Task: estimate the LDA result for Ga2Te5 [I4/m].
Answer: volume 29.0 Å³ per atom

Q: What does OFR2 give for A15 niobium-germanium (ε_[001] = +3%, uniaxial)?
A: The volume is 16.9 Å³ per atom.
Experiment gives unstrained Nb3Ge (Pm-3n) a volume of 17.25 Å³/atom (diffraction).

Task: estimate the AM05+SOC result for L12 MnPt$_3$.
Answer: magnetic moment 1.04 μ_B/atom
When MnPt3 (Pm-3m) is measured, the saturation moment per atom is 1.03 μB (Cu3Au type, 77 K).

Task: estimate the PBEsol result for ZrNi$_2$Cu$_3$ [P6/mmm].
Answer: bulk elastic modulus 176 GPa

Task: estimate the r2SCAN result for strontium oxide [P6$_3$/mmc] (remark: without LO-TO splitting).
Answer: highest Γ-point phonon frequency 323 cm^-1
Experiment gives SrO (Fm-3m) a highest zone-centre phonon of 224 cm⁻¹.

Q: What does PBEsol give for RbBiTe2 [R-3m]?
A: The volume is 37.6 Å³ per atom.

Q: What does PBEsol give for BiSeO [I4/mmm] (+1% uniaxial strain along [001])?
A: The strain energy is 0.533 meV per atom and the uniaxial stress (tension positive) is 0.959 GPa.

Q: What does r2SCAN give for RbZnSbI$_6$ [P312]?
A: The crystallographic density D$_x$ is 4.193 g cm⁻³, the ⟨d$_{NN}$⟩ is 2.974 angstrom, the lattice parameter along the a axis is 7.598 angstrom, the c-axis length is 8.191 angstrom and the mean distance between the zinc site and the 6 closest atoms is 2.864 angstrom.

Q: What does HISS give for RuAg$_4$ [R$\bar{3}$m] (lattice fixed to that of RuPt$_4$) (remark: doubtful)?
A: The magnetic moment is 0.30 μ_B/atom.

Task: estimate the HSE06 result for MgZn2SbS4 [I-42m].
Answer: calculated E$_g$ 0.00 eV

Task: estimate the PBEsol result for Sc$_2$HfGa$_5$ [I4mm].
Answer: lattice parameter along the a axis 6.274 angstrom, c-axis length 7.107 angstrom, crystallographic density D$_x$ 7.324 g cm⁻³ and ⟨d$_{NN}$⟩ 2.697 angstrom

Q: What does r2SCAN give for CeCuGe [P6$_3$/mmc] ((0001)-plane biaxial strain: +1.6%) (remark: doubtful: the run may have ended in a false, metastable or unconverged electronic or spin state)?
A: The density of states within about 0.2 eV of the Fermi energy is 1.107 states/eV per atom, the spin polarisation in the vicinity of the Fermi level is 90.96 %, the maximum local spin moment is 0.907 μB, the strain energy is 46.49 meV per atom and the half-trace of the in-plane stress tensor (compression negative) is 3.337 GPa.
Experiment gives unstrained CeCuGe (P63/mmc) an ordered moment of 1.11 μB (for Ce, 1.5 K, neutron powder diffraction).

Task: estimate the LDA result for BeCdGeS2O2 [C2, No. 5].
Answer: volume 15.3 Å³ per atom

Task: estimate the DD-PBE0 result for ordered Mg$_{0.25}$Cd$_{0.25}$Zn$_{0.5}$S [I$\bar{4}$2m] (ε_[110] = -0.75%, uniaxial).
Answer: calculated E$_g$ 3.50 eV

Task: estimate the PET-OMat-S (machine-learned potential) result for ordered Hf$_{1.5}$Ti$_{0.5}$CN [P4/mmm].
Answer: min. optical phonon freq. at Γ (imag. as negative) 107.9 cm^-1

Task: estimate the PET-OMat-S (machine-learned potential) result for VTaNb [I4mm].
Answer: min. optical phonon freq. at Γ (imag. as negative) 141.4 cm^-1